According to PBEsol on HSE06 bands+SOC, MgZnSSe (R3m) (-1.6% biaxial strain in the (10-10) plane) has a one-third of the trace of the electron mobility tensor at 300 K of 436.9 cm²/(V s), a directionally averaged electron mobility in the plane of the applied strain at T = 300 K of 418.5 cm²/(V s), an out-of-plane electron mobility at 300 K under in-plane strain of 473.6 cm²/(V s), a hole mobility at 300 K averaged over x, y and z of 53.15 cm²/(V s), a mean in-plane hole mobility at 300 K (plane of strain) of 58.14 cm²/(V s) and an out-of-plane hole mobility at 300 K (normal to the strain plane) of 43.16 cm²/(V s).

At the PBEsol on HSE06 bands+SOC level, AlScN2 (R3m) (-2% (11-20) biaxial strain) shows a one-third of the trace of the electron mobility tensor at 300 K of 44.83 cm²/(V s), a directionally averaged electron mobility in the plane of the applied strain at T = 300 K of 44.03 cm²/(V s) and an out-of-plane electron mobility at 300 K under in-plane strain of 46.44 cm²/(V s).

According to PBEsol on HSE06 bands+SOC, AlBN2 (Pmn21) (+3% (100) biaxial strain) has a one-third of the trace of the electron mobility tensor at 300 K of 252.6 cm²/(V s), a directionally averaged electron mobility in the plane of the applied strain at T = 300 K of 264.0 cm²/(V s), an out-of-plane electron mobility at 300 K under in-plane strain of 229.8 cm²/(V s), a hole mobility at 300 K averaged over x, y and z of 70.54 cm²/(V s), a mean in-plane hole mobility at 300 K (plane of strain) of 22.08 cm²/(V s) and an out-of-plane hole mobility at 300 K (normal to the strain plane) of 167.5 cm²/(V s).

According to PBEsol on HSE06 bands+SOC, Ru2ZrSi (Fm-3m) (-1% strain applied along the [001] axis) has a one-third of the trace of the electron mobility tensor at 300 K of 73.81 cm²/(V s), an electron mobility along the stress direction at 300 K of 12.14 cm²/(V s), an average electron mobility perpendicular to the stress at 300 K of 104.6 cm²/(V s), a hole mobility at 300 K averaged over x, y and z of 1348 cm²/(V s), a longitudinal hole mobility μ_h (along the stress, T = 300 K) of 2175 cm²/(V s) and a 300 K mobility of holes averaged over directions perpendicular to the stress of 935.2 cm²/(V s).

According to PBEsol on HSE06 bands+SOC, Zn3MgO4 (I-42m) (+0.5% strain applied along the [100] axis) has a one-third of the trace of the electron mobility tensor at 300 K of 217.1 cm²/(V s), an electron mobility along the stress direction at 300 K of 220.5 cm²/(V s) and an average electron mobility perpendicular to the stress at 300 K of 215.3 cm²/(V s).

At the PBEsol on HSE06 bands+SOC level, ZnGaInO4 (R3m) (at 16 GPa) shows a one-third of the trace of the electron mobility tensor at 300 K of 299.9 cm²/(V s), a mobility of electrons within the basal plane at T = 300 K of 318.6 cm²/(V s) and a μ_n (∥ c, T = 300 K) of 262.5 cm²/(V s). In experiments on ZnGaInO4 (amorphous), the electron mobility is 10 cm²/(V s) (Hall mobility, low-quality film (low laser fluence), annealed at 400 C), the electron mobility is 15 cm²/(V s) (Hall mobility, high-quality film, as deposited, 3-5e19 carriers per cm3) and the electron mobility is 20.8 cm²/(V s) (7.7e+19 carriers per cm³, 298 K, Hall mobility, n-type, nominal target composition, film Zn content differs, van der Pauw).

According to PBEsol on HSE06 bands+SOC, InAlS3 (R3m) (+0.75% biaxial strain in the (0001) plane) has a one-third of the trace of the electron mobility tensor at 300 K of 183.9 cm²/(V s), a directionally averaged electron mobility in the plane of the applied strain at T = 300 K of 201.2 cm²/(V s) and an out-of-plane electron mobility at 300 K under in-plane strain of 149.5 cm²/(V s).

At the PBEsol on HSE06 bands+SOC level, Ca2GeSiN4 (I-4) shows a one-third of the trace of the electron mobility tensor at 300 K of 118.1 cm²/(V s), a mobility of electrons within the basal plane at T = 300 K of 126.8 cm²/(V s) and a μ_n (∥ c, T = 300 K) of 100.8 cm²/(V s).

At the PBEsol on HSE06 bands+SOC level, wurtzite GaP (P63mc) (-2.25% (11-20) biaxial strain) shows a one-third of the trace of the electron mobility tensor at 300 K of 309.3 cm²/(V s), a directionally averaged electron mobility in the plane of the applied strain at T = 300 K of 117.6 cm²/(V s), an out-of-plane electron mobility at 300 K under in-plane strain of 692.6 cm²/(V s), a hole mobility at 300 K averaged over x, y and z of 463.4 cm²/(V s), a mean in-plane hole mobility at 300 K (plane of strain) of 574.6 cm²/(V s) and an out-of-plane hole mobility at 300 K (normal to the strain plane) of 241.2 cm²/(V s). Measurements on unstrained GaP (F-43m) find a hole mobility of 150 cm²/(V s) (300 K, handbook's upper value for pure samples). Measurements on unstrained GaP (zincblende, F-43m) find an electron mobility of 160 cm²/(V s) (300 K, drift mobility).

At the PBEsol on HSE06 bands+SOC level, SrBa2As2 (P-3m1) shows a one-third of the trace of the electron mobility tensor at 300 K of 61.93 cm²/(V s), a mobility of electrons within the basal plane at T = 300 K of 66.86 cm²/(V s), a μ_n (∥ c, T = 300 K) of 52.05 cm²/(V s), a hole mobility at 300 K averaged over x, y and z of 32.98 cm²/(V s), an in-plane (ab) hole mobility at 300 K of 13.86 cm²/(V s) and a μ_h,c (300 K) of 71.22 cm²/(V s).

At the PBEsol on HSE06 bands+SOC level, TaIrSi (F-43m) shows a one-third of the trace of the electron mobility tensor at 300 K of 605.8 cm²/(V s) and a hole mobility at 300 K averaged over x, y and z of 104.1 cm²/(V s).

According to PBEsol on HSE06 bands+SOC, GaS (R-3m) (remark: doubtful: differences from other cells or methods may come from unequal k-meshes, smearings or other settings) has a one-third of the trace of the electron mobility tensor at 300 K of 80.37 cm²/(V s), a mobility of electrons within the basal plane at T = 300 K of 71.19 cm²/(V s), a μ_n (∥ c, T = 300 K) of 98.72 cm²/(V s), a hole mobility at 300 K averaged over x, y and z of 77.45 cm²/(V s), an in-plane (ab) hole mobility at 300 K of 23.09 cm²/(V s) and a μ_h,c (300 K) of 186.2 cm²/(V s). When GaS (P63/mmc) is measured, the electron mobility is 12 cm²/(V s) (Hall mobility) and the hole mobility is 80 cm²/(V s).

According to PBEsol on HSE06 bands+SOC, CdMgTe2 (P-4m2) (remark: doubtful) has a one-third of the trace of the electron mobility tensor at 300 K of 554.6 cm²/(V s), a mobility of electrons within the basal plane at T = 300 K of 562.4 cm²/(V s), a μ_n (∥ c, T = 300 K) of 539.1 cm²/(V s), a directionally averaged electron mobility in the plane of the applied strain at T = 300 K of 562.4 cm²/(V s), an out-of-plane electron mobility at 300 K under in-plane strain of 539.1 cm²/(V s) and a hole mobility at 300 K averaged over x, y and z of 49.00 cm²/(V s).

According to PBEsol on HSE06 bands+SOC, Zn2MgS3 (I-4m2) (+1.5% shear, axes [001] and [110]) has a one-third of the trace of the electron mobility tensor at 300 K of 338.9 cm²/(V s) and a hole mobility at 300 K averaged over x, y and z of 30.50 cm²/(V s).

At the PBEsol on HSE06 bands+SOC level, InAlN2 (Pmn21) shows a one-third of the trace of the electron mobility tensor at 300 K of 650.6 cm²/(V s) and a hole mobility at 300 K averaged over x, y and z of 42.63 cm²/(V s).

At the PBEsol on HSE06 bands+SOC level, Al3P2As (P3m1) shows a one-third of the trace of the electron mobility tensor at 300 K of 496.6 cm²/(V s), a mobility of electrons within the basal plane at T = 300 K of 500.4 cm²/(V s), a μ_n (∥ c, T = 300 K) of 489.0 cm²/(V s), a hole mobility at 300 K averaged over x, y and z of 147.7 cm²/(V s), an in-plane (ab) hole mobility at 300 K of 210.2 cm²/(V s) and a μ_h,c (300 K) of 22.66 cm²/(V s).